First-principles data

Compound & Space group & System & Functional & Remark & Result & measured \\
\hline
aluminum nitride & Fm-3m, cubic & -3% (001) biaxial strain, out-of-plane dimension fixed & GW (G0W0 from LDA) & - & computed band gap 6.29 eV & unstrained AlN (phase not stated): band gap = 6.2 eV (extrapolated to 0 K, Varshni fit) \\
WSiC2 & P3m1, trigonal & - & revPBE & - & computed band gap 0.00 eV & - \\
InNiEr4 & F-43m, cubic & - & GGA-PBE & - & energy of formation -0.38 eV per atom & - \\
SnPd2Li & Fm-3m, cubic & - & GGA-PBEsol & - & volume 15.3 Å³ per atom & volume = 15.36 Å³/atom (diffraction) \\
Al4P2AsSb & P-42m, tetragonal & - & GFN1-xTB (tight binding) & - & shear modulus (Hill average) 23.69 GPa; Young's modulus (Hill average) 62.88 GPa; elastic constant C11 87.87 GPa; elastic constant C12 49.57 GPa; elastic constant C13 46.80 GPa; elastic constant C33 84.77 GPa & - \\
Zn3Mn & Pm-3m, cubic & - & GGA-PBEsol & not the ground state & density of states within about 0.2 eV of the Fermi level 0.538 states/eV per atom; mean Fermi velocity 4.917 10⁵ m/s; spin polarisation near the Fermi level -14.92 %; largest spin moment on one atom 2.630 μB & Zn3Mn (α): ordered moment = 2.5 μB (for Mn, neutron diffraction) \\
Al5GaAs6 & Cm, monoclinic & +2% [100] uniaxial strain & GFN1-xTB (tight binding) & - & volume 22.2 Å³ per atom & - \\
Al2AsP & P-4m2 & -0.5% uniaxial strain along [110] & GGA-PBE & - & energy relative to the unstrained cell 0.146 meV/atom; uniaxial stress, positive in tension -0.392 GPa & - \\
La2ScAlO6 & P4/mmm & - & GGA-PBEsol & - & volume 11.9 Å³ per atom & - \\
beryllium & P6_3/mmc, hexagonal & (0001) biaxial strain, ε = +1.6% & GGA-PBEsol & doubtful & energy relative to the unstrained cell 4.186 meV/atom & - \\
L10 FeNi & - & - & DFT-LDA & without LO-TO splitting & top optical phonon 311 cm⁻¹ & - \\
NbTaAl2O8 & C2, monoclinic & - & MACE-MPA-0 (machine-learned potential) & doubtful & energy of formation -2.95 eV per atom & - \\
InYSi2O7 & C2, monoclinic & -3% [001] uniaxial strain & GGA-PBE & - & mean electron mass 0.47 electron masses & - \\
AlGa2As3 & P3m1, trigonal & (10-10) biaxial strain, ε = -2.4% & HSE & - & computed smallest direct gap 1.421 eV & - \\
In5P3As2 & I-4m2, tetragonal & - & GFN1-xTB (tight binding) & - & volume 27.1 Å³ per atom & - \\
rhombohedral antimony & - & -1% [11-20] uniaxial strain & MS2 & - & volume 29.2 Å³ per atom & unstrained Sb (R-3m): volume = 30.20 Å³/atom (diffraction) \\